Calculated properties

GW (G0W0@PBEsol) predicts that AlGaIn2O6 (space group P-6m2, hexagonal) (at a pressure of 4 GPa) has a calculated energy band gap of 3.98 eV.
PBE predicts that Fe17Sc2C3 (space group R-3m, rhombohedral) has an electronic density of states near the Fermi level (within about 0.4 eV) of 0.884 states/eV per atom, a near-E_F spin polarization of -8.97 % and a maximum site-projected spin moment of 2.557 μ_B.
PBE predicts that CsBr (space group Pm-3m) (on the lattice of TlBr) has a calculated energy band gap of 4.60 eV. Experimentally, unstrained CsBr (CsCl type, Pm-3m) has a band gap of 7.3 eV (mostly low-temperature values).
PBE predicts that TiZrPb2O6 (space group I4mm, tetragonal) (+2.4% strain applied along the [001] axis) has a volume of 14.3 Å3/atom.
MACE-MPA-0 (machine-learned potential) gives NbZrPb2O6 (space group R3m, rhombohedral) an elastic stiffness coefficient c44 of 21.50 GPa, a Poisson's ratio (Voigt–Reuss–Hill average) of 0.364, a longitudinal wave velocity of the polycrystalline aggregate of 4.512 km/s, a transverse acoustic velocity v_T in polycrystalline form of 2.083 km/s and a Debye temperature from elastic constants of 284.4 K.
r2SCAN predicts that AlPdMg2 (space group F-43m, cubic) has a volume of 16.4 Å3/atom.
PBE+D3(BJ) predicts that SiC (space group P63/mmc) has a volume of 15.9 Å3/atom. Measurements on SiC (R3m) find a volume of 10.35 Å³/atom (diffraction).
AM05 gives Bi2ScNaAs2 (space group Pmm2, orthorhombic) a volume of 25.5 Å3/atom.
vdW-DF-cx gives CsCl-type RuTi an electronic density of states near the Fermi level (within about 0.2 eV) of 0.272 states/eV per atom.
PBEsol gives TiScLa2O6 (space group P4/mmm, tetragonal) (in the La2ScAlO6 lattice) an electronic density of states near the Fermi level (within about 0.2 eV) of 0.434 states/eV per atom.
PBE gives PbGe5 (space group P3m1, trigonal) an electronic density of states near the Fermi level (within about 0.2 eV) of 0.135 states/eV per atom.
HSE06@PBE predicts that HgCdBr2I2 (space group P-4m2, tetragonal) (ε_biax = -1.5% in the (001) plane) has a calculated energy band gap of 2.13 eV.
r2SCAN predicts that MgGeO3 (space group R32, rhombohedral) (+1.6% biaxial strain in (11-20), no Poisson relaxation) has an average electron effective mass of 0.32 mₑ.
MACE-MPA-0+D3(BJ) (machine-learned potential) gives wurtzite InSb (space group P63mc, hexagonal) (ε_biax = +0.8% in the (0001) plane) a min. optical phonon freq. at Γ (imag. as negative) of 33.06 cm^-1.
PBEsol gives ZnFe2LiAs2 (space group P4mm, tetragonal) (+2% strain applied along the [001] axis) an electronic density of states near the Fermi level (within about 0.2 eV) of 0.635 states/eV per atom, an energy relative to the unstrained structure of 3.141 meV atom⁻¹ and a stress along the uniaxial loading direction (positive for tension) of 3.067 GPa.
PBE+D2 gives brannerite-type CuV2O6 (space group C2/m) (remark: not the ground state) a magnetic moment of 0.00 Bohr magnetons per atom.
PW91 gives Na3In3P2 (space group Pmmm) an electronic density of states near the Fermi level (within about 0.2 eV) of 0.473 states/eV per atom.
PBE gives V2CuAuTe4 (space group P-6m2, hexagonal) (at a pressure of 15 GPa) a lattice parameter along the a axis of 3.307 Å, a lattice constant c of 16.80 Å, a density of 9.107 g/cm^3, a mean nearest-neighbor separation of 2.498 Å and a mean distance between the tellurium site and the 4 closest atoms of 2.549 Å.
HSE06@PBE gives Bi4SrBaO12 (space group P2/m, monoclinic) a calculated energy band gap of 2.51 eV.
MEAM (force field) predicts that Pd3Co5 (space group C2/m, monoclinic) has a bulk modulus K of 270 GPa.
PET-OMAD-S (machine-learned potential) gives Al2PAs (space group Pm, monoclinic) a volume of 21.6 Å3/atom.
LDA gives Cd2SeTe (space group P3m1, trigonal) (at a pressure of 2 GPa) (remark: without LO-TO splitting) an ω_max(Γ) of 195 cm^-1.
PBEsol gives CoCu2Ag (space group P-6m2, hexagonal) a density of 9.662 g/cm^3, a mean nearest-neighbor separation of 2.522 Å, a lattice parameter along the a axis of 2.617 Å, a lattice constant c of 8.518 Å and a mean distance between the cobalt site and the 12 closest atoms of 2.554 Å.
PET-OMat-S (machine-learned potential) gives Fe2RuScO6 (space group R3, rhombohedral) a bulk modulus K of 187 GPa.